Computed values

PBEsol predicts that MoNi4 (I4/m) has a formation enthalpy of -0.1 eV per atom.
PBEsol gives PtAu (R$\bar{3}$m) an electronic DOS in a window of about ±0.4 eV centered on the Fermi energy of 0.703 states/eV per atom.
LDA gives TiPtAl$_{2}$ (P4/mmm) (remark: without LO-TO splitting) a highest phonon wavenumber at q = 0 (without LO–TO splitting) of 398 1/cm.
r2SCAN+rVV10 gives Mg3PtSi3Ge2 (P-62m) a formation enthalpy of -0.2 eV per atom.
HSE06+D3 predicts that AlSCl (P3m1) (+0.5% strain applied along the [1$\bar{1}$00] axis) has a unit-cell edge length a of 3.636 Å, a lattice parameter c of 6.315 Å, a theoretical density of 2.177 g/cc, a mean nearest-neighbor separation of 2.150 Å, a shortest Cl–neighbor distance in the first coordination shell of 2.075 Å and a maximum first-shell bond length around chlorine of 2.075 Å. When unstrained AlSCl (orthorhombic) is measured, the density is 1.87 g/cm³.
PBEsol predicts that Y$_{3}$AsS$_{2}$ (P$\bar{3}$m1) (at the lattice parameters of Sc$_{3}$AsS$_{2}$) has a ρ$_{ph}$(300 K) in the ab plane of 12.62 μΩ-cm, a phonon-limited electrical resistivity ρ$_{c}$ at 300 K of 14.88 μΩ-cm, an electron-phonon coupling constant λ of 0.331 and an electronic mean free path at T = 300 K of 10.77 nm.
vdW-DF3-opt1 gives ZrIr$_{2}$Zn (P4/mmm) ((110) in-plane biaxial strain of +0.75%) an electronic DOS in a window of about ±0.2 eV centered on the Fermi energy of 0.231 states/eV per atom, a mean magnitude of the group velocity on the Fermi surface of 5.778 10⁵ m/s, a strain energy per atom of 2.144 meV atom⁻¹ and an average of the two in-plane principal stresses (tension taken as positive) of 3.091 GPa.
LDA predicts that RbFeSe$_{2}$ (C2/c) ((010) in-plane biaxial strain of +0.8%) has a largest atomic spin magnetic moment of 2.911 μ_B. In experiments on unstrained RbFeSe2 (C2/c), the ordered moment is 2.66 μB (for Fe, by neutron diffraction).
HSE06 predicts that Ti$_{3}$V (Cmcm) has an average volume per atom of 16 Å^3/atom.
r2SCAN+rVV10 gives Au$_{4}$Mg$_{3}$In$_{5}$ (P$\bar{4}$3m) an electronic DOS in a window of about ±0.4 eV centered on the Fermi energy of 0.352 states/eV per atom.
PET-MAD-S 1.6 (machine-learned potential) gives CuBiO$_{4}$ (I$\bar{4}$) an average volume per atom of 14 Å^3/atom.
r2SCAN predicts that ZrPd5 (Cmmm) has a formation enthalpy of -0.6 eV per atom.
r2SCAN+D3(BJ) predicts that δ-Sb$_{2}$Te ((10$\bar{1}$0) in-plane biaxial strain of -0.75%) has an electronic DOS in a window of about ±0.2 eV centered on the Fermi energy of 0.075 states/eV per atom, a strain energy per atom of 0.643 meV atom⁻¹ and an average of the two in-plane principal stresses (tension taken as positive) of -0.417 GPa.
LDA predicts that 3R-silver indium oxide (-2.4% strain applied along the [1$\bar{1}$00] axis) has a strain energy per atom of 3.303 meV atom⁻¹ and a tension-positive uniaxial stress of -3.067 GPa.
r2SCAN predicts that HfNiSi (P4/nmm) has an average volume per atom of 15 Å^3/atom.
WC predicts that ordered Cd$_{0.25}$Zn$_{0.75}$S$_{0.75}$Te$_{0.25}$ (Cm) (+3% strain applied along the [100] axis) has a strain energy per atom of 3.794 meV atom⁻¹ and a tension-positive uniaxial stress of 1.786 GPa.